Within DFT-PBEsol, Al₂NP (space group R3m, no. 160) (-1% uniaxial strain along [1-100]) is found to have a lattice constant a of 3.423 Å, a lattice constant c of 17.46 Å, a density of 2.762 g/cm³, a mean distance to the nearest neighbour of 2.022 Å, a shortest distance from N to its first shell of neighbours of 1.901 Å and a longest distance from N to its first shell of neighbours of 2.055 Å. Experiment gives K2MnSe2O6 (R-3m) a = 5.615, c = 18.667 Å (diffraction). Within PBE+U, K2MnSe2O6 (space group R-3m) is found to have a lattice constant a of 5.710 Å and a lattice constant c of 19.06 Å. WO₂Cl (space group P4/mmm, no. 123) was studied in DFT (LDA) (remark: doubtful), where its lattice constant a equals 3.746 Å. ordered W₀.₅Mo₀.₅O₃ (space group Imma, no. 74) (at 4.5 GPa) was studied in DFT (r2SCAN), where its lattice constant a equals 7.447 Å, its lattice constant b equals 7.448 Å, its lattice constant c equals 7.881 Å, its density equals 5.710 g/cm³ and its mean distance to the nearest neighbour equals 1.807 Å. Within DFT-PBEsol, ordered Co₂Ge₀.₅Si₀.₅ (space group P-6m2, no. 187) (at 2.5 GPa) is found to have a lattice constant a of 3.886 Å, a lattice constant c of 4.863 Å, a density of 8.784 g/cm³, a mean distance to the nearest neighbour of 2.292 Å and a mean distance from the Co site to its first shell of neighbours of 2.483 Å. TiTaMo₆ (space group P4/mmm, no. 123) was studied in DFT-PBE, where its lattice constant a equals 4.493 Å, its lattice constant c equals 6.356 Å, its density equals 10.41 g/cm³, its mean distance to the nearest neighbour equals 2.749 Å, its shortest distance from Ti to its first shell of neighbours equals 2.745 Å and its longest distance from Ti to its first shell of neighbours equals 2.745 Å. Experiment gives unstrained Mo6PbS8 (R-3) a = 9.198, c = 11.442 Å (diffraction). Experiment gives unstrained Mo6PbS8 (Chevrel, R-3) a density of 6.18 g/cm³. Within DFT-PBEsol, Chevrel-phase Mo₆PbS₈ (+1.2% biaxial strain in the (0001) plane) is found to have a lattice constant a of 9.190 Å, a lattice constant c of 11.37 Å, a density of 6.224 g/cm³, a mean distance to the nearest neighbour of 2.422 Å, a shortest distance from Mo to its first shell of neighbours of 2.373 Å and a longest distance from Mo to its first shell of neighbours of 2.741 Å. Within DFT-PBE, In₃Ga₄As₃Sb₄ (space group R3m, no. 160) is found to have a lattice constant a of 4.387 Å, a lattice constant c of 75.33 Å, a density of 5.297 g/cm³, a mean distance to the nearest neighbour of 2.633 Å, a shortest distance from Ga to its first shell of neighbours of 2.492 Å and a longest distance from Ga to its first shell of neighbours of 2.699 Å. A sheet of HSnPO3 (+0.75% uniaxial strain in its plane, at right angles to a shortest lattice vector) was studied in DFT (r2SCAN), where its lattice constant a equals 4.608 Å, its lattice constant b equals 6.289 Å, its height between the outermost atoms equals 4.686 Å, its shortest distance from Sn to its first shell of neighbours equals 2.115 Å, its longest distance from Sn to its first shell of neighbours equals 2.168 Å and its transverse strain in the plane equals -0.052 %. Within DFT-PBEsol, CsRbOs₄O₁₂ (space group I-4m2, no. 119) is found to have a lattice constant a of 7.151 Å, a lattice constant c of 10.11 Å, a density of 7.525 g/cm³, a mean distance to the nearest neighbour of 2.028 Å, a shortest distance from O to its first shell of neighbours of 1.881 Å and a longest distance from O to its first shell of neighbours of 1.926 Å. Co₄HfZrSi₄ (space group C2/m, no. 12) (+1.5% uniaxial strain along [001]) was studied in DFT-PBE, where its lattice constant a equals 10.35 Å, its lattice constant b equals 3.724 Å, its lattice constant c equals 7.593 Å, its density equals 7.537 g/cm³, its mean distance to the nearest neighbour equals 2.376 Å and its shortest distance from Si to its first shell of neighbours equals 2.239 Å. Within DFT-PBEsol, Sr₂TiN₂Br₂ (space group I4/mmm, no. 139) (at 5 GPa) is found to have a lattice constant a of 4.055 Å, a lattice constant c of 15.17 Å, a density of 5.470 g/cm³, a mean distance to the nearest neighbour of 2.384 Å, a shortest distance from Sr to its first shell of neighbours of 2.573 Å and a longest distance from Sr to its first shell of neighbours of 2.573 Å. Within DFT-PBEsol, Li₄Fe₃NiO₈ (space group R-3m, no. 166) is found to have a lattice constant a of 5.639 Å, a lattice constant c of 14.07 Å, a density of 4.910 g/cm³ and a mean distance to the nearest neighbour of 1.962 Å. In experiments on unstrained LiNbO2 (P63/mmc), a = 2.921, c = 10.459 Å (diffraction). Within DFT-PBEsol, lithium niobite (space group P6₃/mmc, no. 194) (+0.5% biaxial strain in the (11-20) plane) is found to have a lattice constant a of 2.901 Å, a lattice constant c of 10.44 Å, a density of 5.774 g/cm³, a mean distance to the nearest neighbour of 2.114 Å, a shortest distance from Nb to its first shell of neighbours of 2.126 Å and a longest distance from Nb to its first shell of neighbours of 2.132 Å. GaB₁₂C₂ (space group R-3m, no. 166) (+2.4% uniaxial strain along [0001]) was studied in DFT-PBEsol, where its lattice constant a equals 5.617 Å, its lattice constant c equals 13.08 Å, its density equals 3.114 g/cm³, its mean distance to the nearest neighbour equals 1.699 Å, its shortest distance from B to its first shell of neighbours equals 1.581 Å and its longest distance from B to its first shell of neighbours equals 1.891 Å. Within DFT-PBEsol, K5Cl4I (space group R-3m) is found to have a lattice constant a of 4.515 Å, a lattice constant c of 55.63 Å, a density of 2.354 g/cm³, a mean distance to the nearest neighbour of 3.175 Å, a shortest distance from K to its first shell of neighbours of 3.146 Å and a longest distance from K to its first shell of neighbours of 3.424 Å. Li₂TaNbO₆ (space group R3, no. 146) (-0.75% biaxial strain in the (0001) plane) was studied in DFT-PBE, where its lattice constant a equals 5.211 Å, its lattice constant c equals 14.48 Å, its density equals 5.613 g/cm³, its mean distance to the nearest neighbour equals 1.953 Å, its shortest distance from Li to its first shell of neighbours equals 2.120 Å and its longest distance from Li to its first shell of neighbours equals 2.324 Å. Fe3Co3PtNi5 (space group Pm) (-1.2% uniaxial strain along [001]) was studied in DFT-PBEsol, where its lattice constant a equals 5.001 Å, its lattice constant b equals 3.538 Å, its lattice constant c equals 7.797 Å, its density equals 10.49 g/cm³, its mean distance to the nearest neighbour equals 2.422 Å and its shortest distance from Co to its first shell of neighbours equals 2.387 Å. Within DFT-PBEsol, Cu₂CdSiSe₄ (space group I-4, no. 82) (-1.2% biaxial strain in the (001) plane) is found to have a lattice constant a of 5.542 Å, a lattice constant c of 11.41 Å, a density of 5.526 g/cm³, a mean distance to the nearest neighbour of 2.374 Å, a shortest distance from Cd to its first shell of neighbours of 2.604 Å and a longest distance from Cd to its first shell of neighbours of 2.604 Å. When Ta2O5 (phase not stated) at ambient pressure is measured, the density is 8.2 g/cm³ (printed as specific gravity). Within DFT-PBEsol, tantalum pentoxide (space group I4/mmm, no. 139) (at 5 GPa) is found to have a lattice constant a of 5.206 Å, a lattice constant c of 9.329 Å, a density of 5.805 g/cm³, a mean distance to the nearest neighbour of 1.881 Å, a shortest distance from O to its first shell of neighbours of 1.854 Å and a longest distance from O to its first shell of neighbours of 1.902 Å. Experiment gives Nb (Im-3m) at ambient pressure a = 3.3 Å (293 K, X-ray diffraction) and a density of 8.57 g/cm³ (at STP). Within DFT-PBEsol, niobium (at 12 GPa) is found to have a lattice constant a of 3.208 Å, a density of 9.348 g/cm³, a mean distance to the nearest neighbour of 2.778 Å, a shortest distance from Nb to its first shell of neighbours of 2.778 Å, a longest distance from Nb to its first shell of neighbours of 2.778 Å and a change in volume of -5.651 %. Ti2Mn6AgO13 (space group R-3) was studied in PBE+U, where its lattice constant a equals 7.867 Å and its lattice constant c equals 14.41 Å. In experiments on Ni3Ge (L1_2, Pm-3m) at ambient pressure, a = 3.56 Å. L12 Ni₃Ge (at 4 GPa) was studied in DFT-PBEsol, where its lattice constant a equals 3.505 Å, its density equals 9.590 g/cm³, its mean distance to the nearest neighbour equals 2.479 Å, its shortest distance from Ni to its first shell of neighbours equals 2.479 Å, its longest distance from Ni to its first shell of neighbours equals 2.479 Å and its change in volume equals -1.747 %. Within PBE+U, GdCo₄C (space group P6/mmm, no. 191) is found to have a lattice constant a of 5.036 Å and a lattice constant c of 6.672 Å.